Simulation summary

PBEsol+DMFT run on HfTiWAl2Ga (Cm), 1 + 1 superlattice finished: largest paramagnetic-state d-shell local moment at long times = 0.228 μB, highest instantaneous on-site magnetic moment of the d electrons = 1.600 μB, quasiparticle mass enhancement factor m*/mb = 1.106
MACE-MPA-0 (machine-learned potential) run on In4RhPt (P4/mmm), superlattice with a 1 + 1 repeat finished: ΔHf = -0.40 eV/atom
r2SCAN meta-GGA run on ordered NiPdGe0.5Si0.5 (P4/mmm), superlattice with a 2 + 2 repeat finished: ΔHf = -0.39 eV/atom
HSE06 hybrid DFT run on HgAs2 (P63/mmc) finished: calculated energy band gap = 0.00 eV
PBEsol+U run on ScCsO2 (R-3m) finished: electron effective mass = 0.43 m_0
DFT-LDA run on RbF (Cmcm) finished: ΔHf = -2.80 eV/atom; vs experimental value: RbF (Fm-3m): formation enthalpy -557.7 kJ/mol (298 K)
HSE06 hybrid DFT run on hexagonal CdCsBr3 finished: cell volume per atom = 36.5 A^3/atom; vs experimental value: CdCsBr3 (P63mc): volume 34.87 Å³/atom (293 K, diffraction)
LAK run on BiLuYO2 (Cmmm), superlattice with a 1 + 1 repeat finished: 193 nm refractive index = 1.304, imaginary part of the refractive index at 193 nm = 1.344
HSE06 hybrid DFT run on ordered BaMo0.5W0.5O4 (P2/c), superlattice with a 2 + 2 repeat finished: mean nearest-neighbour (NN) distance of tungsten for a coordination number of 4 = 1.783 Å, mean nearest-neighbour (NN) distance of molybdenum for a coordination number of 4 = 1.762 Å
r2SCAN+D3(BJ) run on Ta2CSeTe, 2D sheet finished: density of electronic states g(E) within roughly 0.2 eV on either side of the Fermi level = 0.187 states/eV per atom
r2SCAN meta-GGA run on LaBrClI (P-1), superlattice with a 2 + 2 repeat finished: ΔHf = -2.39 eV/atom
PET-OMat-S (machine-learned potential) run on Mg2CrMoN4 (P-3m1), 2 + 2 superlattice finished: cell volume per atom = 9.3 A^3/atom